[MACE-MPA-0 (machine-learned potential)] Hf2N2O [P21/m]: E_f = -2.26 eV atom⁻¹
[PBE+D3] CuCdSb [F-43m, No. 216], at the lattice parameters of MgCuSb: calculated energy band gap = 0.00 eV
[r2SCAN meta-GGA] PbAu2Sb2 [Cmcm, No. 63] (remark: doubtful: it includes the strain energy of another functional's geometry): E_f = 0.17 eV atom⁻¹
[GGA-PBEsol] NiSi2 [Fm-3m], +2.4% uniaxial strain along [001]: density of states within about 0.2 eV of the Fermi energy = 0.297 states/eV per atom, ⟨vF⟩ = 6.643 10⁵ m/s, strain-induced change in total energy = 1.749 meV atom⁻¹, longitudinal stress in uniaxial tension (+) or compression (−) = 2.162 GPa
[GGA-PBEsol] B2 ZnTi: cell volume per atom = 14.9 Å³/atom
[optB88-vdW] TiPtSi [F-43m, No. 216] (remark: doubtful: it includes the strain energy of another functional's geometry): E_f = -0.57 eV atom⁻¹
[GGA-PBEsol] ordered ZrSe1.5Te0.5, 2D form, at the lattice parameters of W2Se3Te: calculated energy band gap = 0.00 eV
[GGA-PBE] TlLiCl3 [Fm-3m, No. 225]: conduction-band effective mass = 0.27 m_0
[MACE-MPA-0 (machine-learned potential)] Ni3CoGeSi3 [Pm, No. 6]: softest optical mode frequency at q = 0 (negative if unstable) = 132.8 1/cm
[GGA-PBEsol] Al5P2As3 [I-4m2] (remark: without LO-TO splitting): highest optical phonon frequency at Γ = 444 1/cm
[GGA-PBEsol] LiAgB2Si2 [P-3m1], on the lattice of LiCuB2Si2: density of states within about 0.2 eV of the Fermi energy = 0.134 states/eV per atom
[WC] ordered GeS0.5Se0.5, 2D form, biaxially strained in plane by +4%: strain-induced change in total energy = 23.48 meV atom⁻¹, mean in-plane 2D stress (positive = tensile) = 2.032 N/m
[PET-OMat-S (machine-learned potential)] NiZnSn2 [P-3m1], at 5 GPa: softest optical mode frequency at q = 0 (negative if unstable) = 116.1 1/cm
[DFT-LDA] AlLaSi [I41md, No. 109]: unit cell dimension a = 4.244 Å, lattice constant c = 14.55 Å, crystallographic density Dx = 4.918 g/cm^3, average distance from each atom to its closest neighbor = 2.687 Å, smallest first-neighbour distance of lanthanum = 3.219 Å, maximum first-shell La–neighbour separation r_max = 3.238 Å; vs observed: a = 4.308, c = 14.662 Å (body-centered tetragonal, LaPtGe-type, powder x-ray diffraction)
[PBE+D3(BJ)] B6N5As [Amm2, No. 38]: crystallographic density Dx = 2.891 g/cm^3, average distance from each atom to its closest neighbor = 1.492 Å, unit cell dimension a = 6.554 Å, b = 2.619 Å, lattice constant c = 14.04 Å, mean As-site bond distance (CN = 3) = 1.801 Å
[PET-OMAD-S (machine-learned potential)] tetragonal TiPbO3, uniaxial strain ∥ [100]: +3%, transverse dimensions constant (remark: without LO-TO splitting): highest optical phonon frequency at Γ = 653 1/cm; vs observed: unstrained TiPbO3 (tetragonal perovskite, P4mm): highest zone-centre phonon = 626.8 cm⁻¹ (ceramic, 300 K, unpolarised Raman)
[BLYP] ordered LiTa0.5Nb0.5O3 [Pmm2, No. 25] (remark: doubtful): hole effective mass (harmonic mean over directions) = 1.633 m_0
[GGA-PBEsol] AlGaS3 [Cm, No. 8], at the lattice parameters of GaAlSe3: average distance from each atom to its closest neighbor = 2.375 Å, average distance from the S site to its first coordination shell = 2.477 Å
[r²SCAN+SOC] CrMo3N4 [P-6m2, No. 187], (0001) biaxial strain, ε = -0.8%: density of states within about 0.2 eV of the Fermi energy = 0.488 states/eV per atom, strain-induced change in total energy = 2.754 meV atom⁻¹, average in-plane normal stress (+ tensile, − compressive) = -6.018 GPa
[SCAN] RhLaAs [I41md, No. 109]: density of states within about 0.2 eV of the Fermi energy = 0.502 states/eV per atom
[GGA-PBE] KMgF3 [Pm-3m], on the lattice of KMnF3: bulk elastic modulus = 35 GPa; vs observed: unstrained KMgF3 (cubic perovskite, Pm-3m): bulk modulus = 75.6 GPa (298 K, adiabatic, from single-crystal elastic constants, ultrasonic pulse)
[GGA-PBEsol] TaMn3Zn4 [Cmmm]: unit cell dimension a = 7.228 Å, b = 10.93 Å, lattice constant c = 2.724 Å, crystallographic density Dx = 9.370 g/cm^3, average distance from each atom to its closest neighbor = 2.588 Å, smallest first-neighbour distance of tantalum = 2.596 Å
[GGA-PBE] ordered In0.5Ga0.5Sb0.75P0.25 [R3m, No. 160], uniaxial [11-20] strain of +3% (remark: doubtful): strain-induced change in total energy = 3.670 meV atom⁻¹
[PET-OMat-S (machine-learned potential)] ordered Ti2Ge0.5Si0.5 [P-6m2, No. 187]: E_f = -0.60 eV atom⁻¹
[PET-OMAD-S (machine-learned potential)] V2Ti2CN [C2/m, No. 12], (001) biaxial strain, ε = +1%: strain-induced change in total energy = 3.338 meV atom⁻¹, average in-plane normal stress (+ tensile, − compressive) = 4.626 GPa
[PET-MAD-S 1.6 (machine-learned potential)] ordered Ga0.25Al0.75N [P3m1, No. 156], (0001) biaxial strain, ε = -1%: cell volume per atom = 10.5 Å³/atom
[GGA-PBE] PtS2, 2D form: average in-plane Young's modulus of the sheet = 79.87 N/m
[GGA-PBEsol] RuW [R-3m, No. 166]: crystallographic density Dx = 16.18 g/cm^3, average distance from each atom to its closest neighbor = 2.740 Å, unit cell dimension a = 2.750 Å, lattice constant c = 13.40 Å, mean W-site bond distance (CN = 12) = 2.745 Å
[PET-OMat-S (machine-learned potential)] ordered Hf0.75Ti0.25N [Pm-3m, No. 221]: polycrystalline shear modulus in the Voigt-Reuss-Hill approximation = 144.4 GPa, Hill-averaged Young's modulus = 365.6 GPa, elastic tensor component C11 = 530.6 GPa, elastic tensor component C12 = 125.6 GPa, elastic tensor component C44 = 114.8 GPa, Poisson's ratio νH in the Hill approximation = 0.266
[PW91] SnSi5C6 [P3m1, No. 156], (0001) biaxial strain, ε = +2.25%: calculated energy band gap = 1.01 eV
[PBEsol+D3(BJ)] cadmoselite (CdSe), uniaxial [0001] strain of +1%: cell volume per atom = 27.1 Å³/atom; vs observed: unstrained CdSe (P63mc): volume = 28.05 Å³/atom (diffraction)
[GGA-PBE] ScTlK2Br6 [Fm-3m, No. 225], under 4 GPa: calculated smallest valence-to-conduction band gap at the same k-point = 2.146 eV